Simulation summary

GGA-PBE gives Ni3AgCuIn (P-6m2, #187) (pressure: 2.5 GPa) an atomic volume of 14 A^3/atom.
GGA-PBEsol predicts that ordered Ba0.5Sr0.5MnO3 (P-6m2, #187) (ISPIN = 1) has an atomic volume of 12 A^3/atom.
GGA-PBE predicts that AlP (R-3m, #166) has an atomic volume of 21 A^3/atom.
GGA-PBEsol gives CuGaO2 (Cmc2_1, #36) an atomic volume of 11 A^3/atom. In the lab, CuGaO2 (R-3m) shows a volume of 11.32 Å³/atom (diffraction).
DFT-LDA gives ZrTi2PdSi4 (Pmmm) an atomic volume of 15 A^3/atom.
PET-OMat-S (machine-learned potential) gives MoIrO6 (P4/mmm, #123) (pressure: 20 GPa) an atomic volume of 13 A^3/atom.
GGA-PBEsol predicts that TaNb3Se6 (Pm) has an atomic volume of 19 A^3/atom.
GGA-PBEsol predicts that ordered In0.5Al0.5Te (R-3m, #166) has an atomic volume of 28 A^3/atom.
rev-vdW-DF2 gives Pb4C3Ge (R3m, #160) an atomic volume of 22 A^3/atom.
GGA-PBEsol predicts that ZnSbBiSe (P4/nmm, #129) (pressure: 3 GPa) has an atomic volume of 23 A^3/atom.
MACE-MPA-0+D3(BJ) (machine-learned potential) predicts that YLuSi2O7 (C2, #5) ((001) biaxial strain, ε = -0.75%) has an atomic volume of 13 A^3/atom.
GGA-PBEsol gives Fe5Pt3Ni4 (Pm, #6) ((001) biaxial strain, ε = +2.4%) an atomic volume of 12 A^3/atom.
MACE-MPA-0 (machine-learned potential) predicts that AuZn (P63/mmc) has an atomic volume of 19 A^3/atom. In experiments on AuZn (Pm-3m), the volume is 15.48 Å³/atom (diffraction).
PET-OMAD-S+D3(BJ) (machine-learned potential) predicts that MgTe (Fm-3m) (+1% uniaxial strain along [111]) has an atomic volume of 25 A^3/atom. In experiments on unstrained MgTe (P63mc), the volume is 32.42 Å³/atom (diffraction).
PET-MAD-S 1.6 (machine-learned potential) gives InGaO3 (R3c, #161) ((0001) biaxial strain, ε = +1.6%) an atomic volume of 11 A^3/atom. Experiment gives unstrained InGaO3 (P63/mmc) a volume of 11.42 Å³/atom (diffraction).
r2SCAN+D3(BJ) gives ZrCl4 (P2/c) (remark: doubtful) an atomic volume of 27 A^3/atom. Measurements on it find a volume of 27.82 Å³/atom (diffraction).
GGA-PBEsol predicts that PbBi (P-6m2, #187) has an atomic volume of 30 A^3/atom.
CHGNet 0.3.0 (machine-learned potential) gives KNiP3O9 (R3, #146) ((11-20) biaxial strain, ε = -1.5%) an atomic volume of 15 A^3/atom. As measured, unstrained KNiP3O9 (R3) has a volume of 14.58 Å³/atom (diffraction).
GGA-PBE gives ZnSnN2 (R3m, #160) an atomic volume of 14 A^3/atom.
GGA-PBEsol predicts that Ga2AlN3 (P3m1) (+1.5% biaxial strain in the (0001) plane) has an atomic volume of 11 A^3/atom.
GGA-PBEsol gives Ti4WCN4 (P3m1) an atomic volume of 10 A^3/atom.
PET-MAD-S 1.6 (machine-learned potential) gives Sr2SnTiO6 (I4/m, #87) an atomic volume of 13 A^3/atom.
PET-MAD-S 1.6 (machine-learned potential) predicts that ordered Hf0.25Ti0.25Zr0.5O2 (P-42m, #111) has an atomic volume of 11 A^3/atom.
r²SCAN predicts that 33R-SiC (uniaxial strain ε = -3% along [11-20]) has an atomic volume of 10 A^3/atom. When unstrained SiC (P3m1) is measured, the volume is 10.33 Å³/atom (diffraction).
r²SCAN predicts that B2 CoGa ((001) biaxial strain, ε = -1.5%) has an atomic volume of 11 A^3/atom. In the lab, unstrained CoGa (Pm-3m) shows a volume of 11.98 Å³/atom (diffraction).
GGA-PBE gives Bi2RuFeO6 (R3, #146) an atomic volume of 13 A^3/atom.
r2SCAN+D3(BJ) gives ordered WSe1.5S0.5 (Cm, #8) ((001) biaxial strain, ε = +0.8%) an atomic volume of 20 A^3/atom.
PET-MAD-S 1.6+D3(BJ) (machine-learned potential) gives ordered LiIn0.75Ga0.25Se2 (R3m, #160) an atomic volume of 25 A^3/atom.
GGA-PBE gives ordered Hf0.75Zr0.25O2 (I-42m, #121) an atomic volume of 11 A^3/atom.
AM05 predicts that CdS (P63/mmc) has an atomic volume of 20 A^3/atom. In the lab, CdS (F-43m) shows a volume of 24.81 Å³/atom (diffraction).
PBE+D4 gives ordered InSe0.5S0.5 (P-3m1, #164) ((0001) biaxial strain, ε = -4.5%) an atomic volume of 26 A^3/atom.
GGA-PBE gives AgP3 (Pm-3m, #221) an atomic volume of 16 A^3/atom.